Formula & Symmetry & System & experiment & Theory & Remark & Result \\
\hline
CrGe$_{2}$ & Fmmm & - & - & SCAN & - & computed band gap 0.00 eV \\
ScGaCu$_{2}$O$_{4}$ & P$\bar{6}$m2 & m/n superlattice, m = 2, n = 2 & - & PET-MAD-S 1.6 (machine-learned potential) & - & mean atomic volume 11.8 Å³ per atom \\
InGaPSb & R3m & uniaxial strain ∥ [0001]: +1.2% & - & r²SCAN & - & mean transverse strain ε$_{trans}$ -0.254 % \\
anti-NiAs-type NbN & - & - & - & HSE & - & average DOS within approximately ±0.2 eV of the Fermi level 0.130 states/eV per atom \\
NaLi$_{2}$N$_{9}$ & C2/m & - & - & GGA-PBEsol & - & average nearest-neighbor distance around Na (CN = 6) 2.453 Å; average nearest-neighbor distance around Li (CN = 6) 2.259 Å \\
Cs$_{2}$SnCl$_{5}$I & I4mm & - & - & HSE & - & B$_{0}$ 8 GPa \\
L12 Mn$_{3}$Ge & - & biaxially strained by -2% in the (001) plane & unstrained Mn3Ge (phase not stated): band gap = 0 eV (a metal, no gap) & HSE & - & computed band gap 0.00 eV \\
WV$_{2}$S$_{5}$Te & Cm & - & - & r²SCAN & doubtful: it includes the strain energy of another functional's geometry & E$_{f}$ -0.86 eV/atom \\
VNi & Cmmm & in the unit cell of VRh & - & HSE & - & lowest q = 0 optical phonon frequency ν$_{opt}$ (minus sign if imaginary) 54.29 cm-1 \\
MgSiO$_{3}$ & C2/m & - & MgSiO3 (enstatite, Pbca): Debye temperature = 731 K (298 K, from elastic constants, from room-temperature elastic moduli); MgSiO3 (enstatite, orthorhombic pyroxene): shear modulus = 75.7 GPa (298 K, isotropic average); MgSiO3 (orthorhombic): Poisson's ratio = 0.216 (single crystal, 298 K, Hill average from single-crystal elastic constants, Brillouin scattering), longitudinal speed of sound = 8.078 km/s (single crystal, 298 K, Hill average from single-crystal elastic constants, Brillouin scattering); MgSiO3 (perovskite, Pnma): transverse speed of sound = 6.57 km/s (298 K, Brillouin scattering); MgSiO3 (phase not stated): Young's modulus = 90 GPa (ceramic) & rigid-ion Morse (force field) & - & polycrystalline shear modulus in the Voigt-Reuss-Hill approximation 81.21 GPa; modulus of elasticity (Hill average) 205.2 GPa; ν$_{H}$ 0.264; longitudinal acoustic velocity (polycrystalline average) 8.778 km s⁻¹; polycrystalline shear wave velocity 4.973 km s⁻¹; Debye temperature derived from elastic moduli 760.3 K \\
MnBeZn$_{2}$O$_{4}$ & I$\bar{4}$2m & - & - & r²SCAN & - & net spin moment 0.62 μB per atom \\
In5Al3P4Sb4 & R3m & - & - & r²SCAN+D4 & - & mean atomic volume 27.8 Å³ per atom \\
ZnPd$_{2}$Cu & Fm$\bar{3}$m & - & - & r²SCAN+SOC & - & mean atomic volume 13.5 Å³ per atom \\
Rb$_{3}$Br$_{2}$Cl & Cmcm & - & - & r²SCAN & - & density 3.149 g cm⁻³; average distance from each atom to its closest neighbor 3.383 Å; lattice constant a 14.14 Å; b-axis length 8.140 Å; lattice parameter c 8.277 Å; average distance from the Rb site to its 6 nearest neighbors 3.417 Å \\
Mg$_{4}$PtCuGe$_{2}$ & P$\bar{6}$m2 & - & - & PET-OMat-S (machine-learned potential) & - & polycrystalline shear modulus in the Voigt-Reuss-Hill approximation 33.77 GPa; modulus of elasticity (Hill average) 87.66 GPa; C$_{11}$ 135.7 GPa; C$_{12}$ 81.48 GPa; C$_{13}$ 31.16 GPa; C$_{33}$ 110.2 GPa \\
YCo$_{2}$Ge$_{2}$ & I4/mmm & biaxially strained by +1.5% in the (001) plane & - & WC & - & average DOS within approximately ±0.2 eV of the Fermi level 0.803 states/eV per atom \\
Co$_{2}$Al$_{2}$SiGe & Imma & - & - & GAM & doubtful & E$_{f}$ -0.23 eV/atom \\
NiAuSn & I4/mmm & - & - & HSE12s & - & average DOS within approximately ±0.2 eV of the Fermi level 0.415 states/eV per atom \\
TaHfSe4 & P2/m & - & - & DFT-LDA & - & computed band gap 0.00 eV \\
Fe$_{4}$Ga$_{3}$ & I4/mmm & - & - & PET-OMat-S (machine-learned potential) & - & B$_{0}$ 114 GPa \\
CuAsS & Pmn2$_{1}$ & - & CuAsS (Pnma): volume = 19.35 Å³/atom (298 K, diffraction) & r²SCAN & - & mean atomic volume 17.3 Å³ per atom \\
MnSi & Pm$\bar{3}$m & - & MnSi (P213): formation enthalpy = -60.7 kJ/mol (298 K) & MS-PBEl & - & E$_{f}$ -0.23 eV/atom \\
Cd$_{5}$ZnSe$_{4}$Te$_{2}$ & Cm & - & - & Stillinger-Weber (force field) & - & polycrystalline shear modulus in the Voigt-Reuss-Hill approximation 27.30 GPa; modulus of elasticity (Hill average) 69.77 GPa; ν$_{H}$ 0.278; longitudinal acoustic velocity (polycrystalline average) 3.925 km s⁻¹; polycrystalline shear wave velocity 2.177 km s⁻¹; Debye temperature derived from elastic moduli 235.5 K \\
Rb$_{2}$NaLiZn$_{2}$O$_{4}$ & Cm & - & - & MACE-MPA-0 (machine-learned potential) & - & E$_{f}$ -1.48 eV/atom \\
BaSrLa2Ag8 & Immm & - & - & GGA-PBEsol & - & mean atomic volume 25.5 Å³ per atom \\
WCo & Pmma & biaxially strained by -0.75% in the (001) plane & - & HSE & without LO-TO splitting & maximum zone-center phonon frequency (no LO-TO splitting) 273 cm-1 \\
Rb$_{2}$Pt$_{3}$Te$_{4}$ & Fmmm & - & - & GGA-PBEsol & - & polycrystalline shear wave velocity 0.958 km s⁻¹; Debye temperature derived from elastic moduli 101.9 K \\
BiSbSeTe$_{2}$ & P2/m & - & - & PET-OMat-S+D3(BJ) (machine-learned potential) & - & B$_{0}$ 34 GPa \\
CuGaSe$_{2}$ & P3m1 & - & CuGaSe2 (I-42d): volume = 21.76 Å³/atom (293 K, diffraction) & PET-OMat-S (machine-learned potential) & - & mean atomic volume 22.9 Å³ per atom \\
Ca$_{4}$PBr$_{5}$ & C2/m & - & - & HSE & - & computed minimum direct band gap 3.023 eV; harmonic average of the effective mass of holes over crystal directions 0.866 m_0; polycrystalline shear modulus in the Voigt-Reuss-Hill approximation 12.88 GPa; modulus of elasticity (Hill average) 32.01 GPa; ν$_{H}$ 0.243; longitudinal acoustic velocity (polycrystalline average) 3.475 km s⁻¹ \\
Li$_{3}$SbSe$_{2}$S$_{2}$ & Fmm2 & - & - & DFT-LDA & - & mean atomic volume 22.1 Å³ per atom \\
Ca$_{6}$Se$_{3}$Te$_{2}$S & C2/m & - & - & DFT-LDA & doubtful: it includes the strain energy of another functional's geometry & energy relative to the composition-weighted average of Ca$_{2}$SeTe and Ca$_{2}$SeS in their R$\bar{3}$m forms 18.98 meV/atom \\